First-principles data

| crystal | space group | case | theory | result | experiment |
|---|---|---|---|---|---|
| monoclinic ordered W0.5Mo0.5SSe | #8 | +1.6% [010] uniaxial strain | PBE+D3(BJ) | lattice constant a 12.56 Å; lattice constant b 3.268 Å; lattice constant c 5.554 Å; density 7.401 g/cm³; mean distance to the nearest neighbour 2.446 Å; shortest distance from S to its first shell of neighbours 2.400 Å | - |
| trigonal SnSi5Ge6 | #156 | +3% (0001) biaxial strain | DFT-r2SCAN | lattice constant a 4.091 Å; lattice constant c 19.61 Å; density 4.061 g/cm³; mean distance to the nearest neighbour 2.444 Å; shortest distance from Sn to its first shell of neighbours 2.577 Å; longest distance from Sn to its first shell of neighbours 2.651 Å | - |
| monoclinic SnSi2O6 | #5 | -1% [100] uniaxial strain | DFT-PBE | lattice constant a 9.269 Å; lattice constant b 4.971 Å; lattice constant c 5.786 Å; density 3.374 g/cm³; mean distance to the nearest neighbour 1.669 Å; shortest distance from Sn to its first shell of neighbours 1.952 Å | - |
| γ-TiCu | #129 | +1.5% (110) biaxial strain | DFT-PBEsol | lattice constant a 3.083 Å; lattice constant c 5.931 Å; density 6.567 g/cm³; mean distance to the nearest neighbour 2.555 Å; shortest distance from Ti to its first shell of neighbours 2.600 Å; longest distance from Ti to its first shell of neighbours 3.177 Å | unstrained TiCu (amorphous): density = 6.25 g/cm³; unstrained TiCu (γ, B11, P4/nmm): a = 3.11, c = 5.89 Å |
| O3-NaScO2 | #166 | +1.5% (0001) biaxial strain | DFT-PBEsol | lattice constant a 3.198 Å; lattice constant c 16.11 Å; density 3.489 g/cm³; mean distance to the nearest neighbour 2.217 Å; shortest distance from O to its first shell of neighbours 2.142 Å; longest distance from O to its first shell of neighbours 2.142 Å | unstrained NaScO2 (R-3m): a = 3.166, c = 16.27 Å (diffraction) |
| orthorhombic BaI2 | Pnma | +1.5% biaxial strain in the (001) plane | DFT-PBE | lattice constant a 9.125 Å; lattice constant b 5.525 Å; lattice constant c 10.74 Å; density 4.797 g/cm³; mean distance to the nearest neighbour 3.539 Å; shortest distance from I to its first shell of neighbours 3.531 Å | BaI2 (Pnma): a = 8.922, b = 5.304, c = 10.695 Å (quoted from Brackett et al., on the paper's own axes); unstrained BaI2 (Pnma): density = 5.15 g/cm³ (printed as specific gravity) |
| cubic Rb3Bi | Fm-3m | - | DFT-r2SCAN | lattice constant a 9.000 Å; density 4.240 g/cm³; mean distance to the nearest neighbour 3.897 Å; shortest distance from Bi to its first shell of neighbours 3.897 Å; longest distance from Bi to its first shell of neighbours 3.897 Å | a = 8.898 Å (Fe3Al type (D0_3)), density = 4.27 g/cm³ (cubic, X-ray density) |
| orthorhombic Sn2CSi5 | #35 | under 1 GPa | DFT-r2SCAN | lattice constant a 7.590 Å; lattice constant b 7.734 Å; lattice constant c 5.495 Å; density 4.014 g/cm³; mean distance to the nearest neighbour 2.206 Å; shortest distance from Sn to its first shell of neighbours 2.289 Å | - |
| Li2Ga2Se3S | Cm | -1% biaxial strain in the (001) plane | DFT-PBEsol | lattice constant a 13.25 Å; lattice constant b 3.889 Å; lattice constant c 6.841 Å; density 4.031 g/cm³; mean distance to the nearest neighbour 2.347 Å; shortest distance from Ga to its first shell of neighbours 2.272 Å | - |
| orthorhombic Sn (elemental tin) | #74 | -3% (001) biaxial strain | DFT-PBEsol | lattice constant a 5.493 Å; lattice constant b 5.771 Å; lattice constant c 3.235 Å; density 7.691 g/cm³; mean distance to the nearest neighbour 2.922 Å; shortest distance from Sn to its first shell of neighbours 2.922 Å | unstrained Sn (β (white), I41/amd): density = 7.31 g/cm³ (293 K) |
| MoWSe4 | P-3m1 | +2.4% uniaxial strain along [11-20] | PBE+D3(BJ) | lattice constant a 3.287 Å; lattice constant c 25.42 Å; density 8.201 g/cm³; mean distance to the nearest neighbour 2.526 Å; shortest distance from Se to its first shell of neighbours 2.522 Å; longest distance from Se to its first shell of neighbours 2.548 Å | - |
| trigonal ordered Ge1.5Si0.5C | #156 | - | rVV10 | lattice constant a 3.146 Å; lattice constant c 11.26 Å; density 4.644 g/cm³; mean distance to the nearest neighbour 2.046 Å; shortest distance from Ge to its first shell of neighbours 1.946 Å; longest distance from Ge to its first shell of neighbours 2.530 Å | - |
| rhombohedral ordered Ga0.25Al0.75P0.25As0.75 | #160 | -1% (0001) biaxial strain | DFT-PBE | lattice constant a 3.975 Å; lattice constant c 39.52 Å; density 3.743 g/cm³; mean distance to the nearest neighbour 2.432 Å; shortest distance from Al to its first shell of neighbours 2.388 Å; longest distance from Al to its first shell of neighbours 2.479 Å | - |
| monoclinic Si4CSn3 | #6 | +2% [010] uniaxial strain | DFT-r2SCAN | lattice constant a 5.621 Å; lattice constant b 3.947 Å; lattice constant c 7.990 Å; density 4.502 g/cm³; mean distance to the nearest neighbour 2.243 Å; shortest distance from Sn to its first shell of neighbours 2.267 Å | - |
| orthorhombic ordered W0.5Mo0.5O3 | #31 | +1% (010) biaxial strain | r2SCAN+rVV10 | lattice constant a 3.758 Å; lattice constant b 13.58 Å; lattice constant c 3.871 Å; density 6.319 g/cm³; mean distance to the nearest neighbour 1.778 Å; shortest distance from O to its first shell of neighbours 1.674 Å | - |
| Ge2Si | P3m1 | +3% biaxial strain in the (0001) plane | DFT-PBEsol | lattice constant a 4.078 Å; lattice constant c 9.575 Å; density 4.174 g/cm³; mean distance to the nearest neighbour 2.431 Å; shortest distance from Si to its first shell of neighbours 2.408 Å; longest distance from Si to its first shell of neighbours 2.470 Å | - |
| rhombohedral ordered Ba0.75Ca0.25MnO3 | #155 | - | PBE+U | lattice constant a 5.598 Å; lattice constant c 27.28 Å | - |
| trigonal Co5Pd | #164 | - | DFT-PBEsol | lattice constant a 2.529 Å; lattice constant c 24.31 Å; density 9.895 g/cm³; mean distance to the nearest neighbour 2.440 Å; shortest distance from Pd to its first shell of neighbours 2.529 Å; longest distance from Pd to its first shell of neighbours 2.848 Å | - |
| tetragonal Pd2Ni3 | #139 | - | DFT-PBE | lattice constant a 2.675 Å; lattice constant c 17.83 Å; density 10.12 g/cm³; mean distance to the nearest neighbour 2.528 Å | - |
| PtAu3Bi2Sn2 | P3m1 | - | DFT-PBE | lattice constant a 4.464 Å; lattice constant c 11.39 Å; density 12.18 g/cm³; mean distance to the nearest neighbour 2.843 Å; shortest distance from Bi to its first shell of neighbours 2.890 Å; longest distance from Bi to its first shell of neighbours 3.019 Å | - |
| monoclinic Sn4AsF4Cl | #8 | - | rev-vdW-DF2 | lattice constant a 9.525 Å; lattice constant b 7.695 Å; lattice constant c 5.804 Å; density 5.178 g/cm³; mean distance to the nearest neighbour 2.333 Å; β of the conventional cell 94.57 ° | - |
| MgZnO2 | P3m1 | -1.5% biaxial strain in the (0001) plane | DFT (LDA) | lattice constant a 3.181 Å; lattice constant c 20.65 Å; density 4.466 g/cm³; mean distance to the nearest neighbour 1.941 Å; shortest distance from O to its first shell of neighbours 1.930 Å; longest distance from O to its first shell of neighbours 1.959 Å | - |
| tetragonal dimolybdenum nitride | - | -1.5% (001) biaxial strain | DFT-PBEsol | lattice constant a 4.152 Å; lattice constant c 8.082 Å; density 9.815 g/cm³; mean distance to the nearest neighbour 2.077 Å; shortest distance from N to its first shell of neighbours 2.077 Å; longest distance from N to its first shell of neighbours 2.090 Å | unstrained Mo2N (tetragonal, I41/amd): a = 4.21, c = 8.06 Å; unstrained Mo2N (β, tetragonal, I41/amd): density = 9.3 g/cm³ |
| orthorhombic WTiO4 | #31 | under 6 GPa | DFT-r2SCAN | lattice constant a 2.836 Å; lattice constant b 9.471 Å; lattice constant c 4.743 Å; density 7.710 g/cm³; mean distance to the nearest neighbour 1.931 Å; shortest distance from O to its first shell of neighbours 1.890 Å | - |
| orthorhombic CuSn4 | #68 | -2% [010] uniaxial strain | DFT-PBEsol | lattice constant a 6.324 Å; lattice constant b 11.58 Å; lattice constant c 6.321 Å; density 7.722 g/cm³; mean distance to the nearest neighbour 2.746 Å; shortest distance from Sn to its first shell of neighbours 2.746 Å | - |
| beta-Fe2PO5 | I41/amd | at 2.5 GPa | DFT-r2SCAN | lattice constant a 5.322 Å; lattice constant c 12.40 Å; density 4.209 g/cm³; mean distance to the nearest neighbour 1.719 Å; shortest distance from O to its first shell of neighbours 1.525 Å; longest distance from O to its first shell of neighbours 2.043 Å | Fe2PO5 (I41/amd) at ambient pressure: a = 5.342, c = 12.485 Å (17 K, diffraction); Fe2PO5 (Pnma) at ambient pressure: density = 4.18 g/cm³ (single crystal, direct density measurement) |
| calcium magnesium disilicate diopside | - | +2% (001) biaxial strain | DFT-r2SCAN | lattice constant a 9.946 Å; lattice constant b 9.089 Å; lattice constant c 5.242 Å; density 3.171 g/cm³; mean distance to the nearest neighbour 1.735 Å; shortest distance from O to its first shell of neighbours 1.598 Å | CaMgSi2O6 (C2/c): a = 9.747, b = 8.932, c = 5.249 Å (powder XRD, on the paper's own axes); unstrained CaMgSi2O6 (diopside, C2/c): density = 3.29 g/cm³ (typical natural mineral) |
| Cd2HgZnS4 | P3m1 | -0.8% biaxial strain in the (0001) plane | DFT-r2SCAN | lattice constant a 4.035 Å; lattice constant c 13.54 Å; density 5.382 g/cm³; mean distance to the nearest neighbour 2.463 Å; shortest distance from Cd to its first shell of neighbours 2.519 Å; longest distance from Cd to its first shell of neighbours 2.528 Å | - |
| MnPd2 | Pnma | -2% biaxial strain in the (001) plane | DFT-PBEsol | lattice constant a 5.290 Å; lattice constant b 3.851 Å; lattice constant c 8.179 Å; density 10.67 g/cm³; mean distance to the nearest neighbour 2.631 Å; shortest distance from Mn to its first shell of neighbours 2.627 Å | - |
| monoclinic AgCoGe2O6 | #15 | - | PBE+U | lattice constant a 10.35 Å; lattice constant b 9.094 Å; lattice constant c 5.588 Å; β of the conventional cell 109.0 ° | - |
| SrCaPI | Pmm2 | - | DFT-PBEsol | lattice constant a 4.674 Å; lattice constant b 4.772 Å; lattice constant c 7.401 Å; density 2.873 g/cm³; mean distance to the nearest neighbour 2.860 Å; shortest distance from I to its first shell of neighbours 3.207 Å | - |
| Ru2Ge3 | P-4c2 | - | DFT-r2SCAN | lattice constant a 5.740 Å; lattice constant c 9.275 Å; density 9.130 g/cm³; mean distance to the nearest neighbour 2.413 Å; shortest distance from Ru to its first shell of neighbours 2.389 Å; longest distance from Ru to its first shell of neighbours 2.713 Å | a = 5.709 Å (tetragonal Ru2Si3 type, x-ray diffraction); Ru2Ge3 (orthorhombic Ru2Ge3 type, Pbcn): density = 9.23 g/cm³ (X-ray density) |